Computed values

[HSE06] RuTiO₄ in I4₁/a: calculated energy band gap = 1.68 eV
[r2SCAN+rVV10] InPtS₄ in P2₁/m: calculated energy band gap = 0.23 eV
[r2SCAN+rVV10] LaBiPdS5 in Pmmn (remark: without spin-orbit coupling): calculated energy band gap = 0.08 eV
[r2SCAN+rVV10] SmPtGeBr7 in C2/m (remark: 4f levels left out): calculated energy band gap = 0.91 eV
[HSE06] Hf₃O₄H₄ in P2/c: calculated energy band gap = 0.00 eV
[r2SCAN] Ga₃InO₆ in C2/c: calculated energy band gap = 2.44 eV [measured: (In0.25Ga0.75)2O3 (alloy): band gap 4.55 eV (PLD film)]
[r2SCAN] bismuth niobate in Cc: calculated energy band gap = 3.29 eV [measured: BiNbO4 (phase not stated): band gap 3.5 eV]
[HSE06] As₁₆O₄₁ in C2: calculated energy band gap = 3.07 eV
[r2SCAN] Ta₂O₂N in P2₁/m, spin-unpolarized: calculated energy band gap = 0.00 eV
[HSE06] Al₂GaLiAs₂Se₂ in Pmc2₁: calculated energy band gap = 2.28 eV
[an optimally tuned hybrid] potassium cyanide in C2/m: calculated energy band gap = 5.56 eV
[GW (G0W0@r2SCAN)] Al₄BeMgSi₂N₈ in P1: calculated energy band gap = 6.66 eV
[HSE06] RhBiO₃ in R3c: calculated energy band gap = 1.96 eV [measured: RhBiO3 (Pnma): band gap 1.3 eV (powder, diffuse reflectance)]
[r2SCANh] BaIr2O5 in Imma: calculated energy band gap = 0.00 eV
[r2SCANh] barium zirconium selenide in C2/m, spin-unpolarized: calculated energy band gap = 0.60 eV
[HSE06] SiP2O7 in P-1: calculated energy band gap = 7.84 eV